First-principles data

Q: What does PBEsol give for Al3Nb4 (I4/mmm) ((001) in-plane biaxial strain of +3%)?
A: The volume is 17.7 Å³ per atom.

Task: estimate the rev-vdW-DF2 result for Sn3S5Se (R3).
Answer: volume 23.6 Å³ per atom

Task: estimate the PBEsol result for orthorhombic Ta3N5 (uniaxial [001] strain of +1.5%).
Answer: volume 12.8 Å³ per atom
Experiment gives unstrained Ta3N5 (Cmcm) a volume of 12.73 Å³/atom (diffraction).

Q: What does r2SCAN+D3(BJ) give for V2S5 (P21/m) (uniaxial [010] strain of +1%)?
A: The volume is 20.1 Å³ per atom.

Q: What does OFR2 give for Al3Ru2 (I4/mmm) ((001) in-plane biaxial strain of -1.5%)?
A: The volume is 13.2 Å³ per atom.

Q: What does PBEsol give for Au2YMg (P4/mmm)?
A: The volume is 19.9 Å³ per atom.

Task: estimate the HSE06 result for TlBaO6I (P312).
Answer: volume 16.6 Å³ per atom

Q: What does MACE-MPA-0 (machine-learned potential) give for AgCuAs2N4 (I-4)?
A: The volume is 12.4 Å³ per atom.

Task: estimate the BEEF-vdW result for Li4Au (I4/m).
Answer: volume 16.2 Å³ per atom

Q: What does r²SCAN give for Al4B3Sb7 (Imm2)?
A: The volume is 24.3 Å³ per atom.

Task: estimate the HSE06 result for CaZrSiGeO7 (P1) (-1.6% biaxial strain in the (001) plane).
Answer: volume 12.7 Å³ per atom

Task: estimate the PBEsol result for In3Rh2Ru (I4/mmm) ((001) in-plane biaxial strain of +0.75%).
Answer: volume 16.3 Å³ per atom

Task: estimate the HSE06+D3 result for CdSbO2F (P21/m) (uniaxial [010] strain of -2%).
Answer: volume 15.7 Å³ per atom

Task: estimate the HSE06 result for Ca4SbBr5 (C2/m) (uniaxial [010] strain of -1.5%).
Answer: volume 34.0 Å³ per atom

Task: estimate the r²SCAN result for Ti3SrO7 (P21/m) (uniaxial [100] strain of -2%).
Answer: volume 12.1 Å³ per atom

Q: What does MACE-MPA-0 (machine-learned potential) give for Ta3NbW2Ru2 (Pmm2)?
A: The volume is 16.6 Å³ per atom.